| formula | space group | case | functional | remark | result | expt. |
|---|---|---|---|---|---|---|
| 2H-CuGaO₂ | P6₃/mmc | nitrogen incorporated on the oxygen sublattice (N_O), 1 out of 16 | DFT-PBEsol | doubtful | computed widest gap near the Fermi level 0.931 eV | undoped CuGaO2 (phase not stated): optical gap 3.6 eV (direct absorption edge, at F and L points) |
| Nb₂AlC MAX phase | - | neutral aluminum-on-carbon antisite (Al_C), (0001) biaxial strain ε = -0.75% (indexed on the ordered crystal's axes), 32 atoms per cell | DFT-PBE | - | density of states within about 0.4 eV of the Fermi level 0.378 states/eV per atom | - |
| Cd4ZnTe5 | Imm2 | - | MACE-MPA-0 (machine-learned potential) | - | energy of formation -0.49 eV per atom | - |
| Ga1 In2 Sb3 | Cm | tellurium incorporated on the antimony sublattice (Te_Sb) (next to 2 Ga and 2 In), 1 out of 15 | PBE+D3 | doubtful: it includes the strain energy of another functional's geometry | substitution energy -0.30 eV | - |
| Mo2S3Se | P3m1 | - | DFT-PBEsol | - | computed widest gap near the Fermi level 0.641 eV; computed gap between filled and empty levels 0.641 eV | Mo2S3Se (alloy, P63/mmc): optical gap 1.79 eV (1 layer, photoluminescence) |
| Hf1 O4 Sn1 | P2/c | - | MACE-MPA-0+D3(BJ) (machine-learned potential) | - | energy of formation -2.77 eV per atom | - |
| N1 Nb1 Ta1 | P3m1 | - | SevenNet-0 (machine-learned potential) | without LO-TO splitting | top optical phonon 466 cm⁻¹ | - |
| wurtzite ZnS | P6₃mc | neutral vacancy on the zinc sublattice (V_Zn), (0001) biaxial strain ε = -1%, 36-atom cell, Zn-rich limit | revPBE+D3(BJ) | doubtful: it includes the strain energy of another functional's geometry | defect formation energy 4.31 eV | - |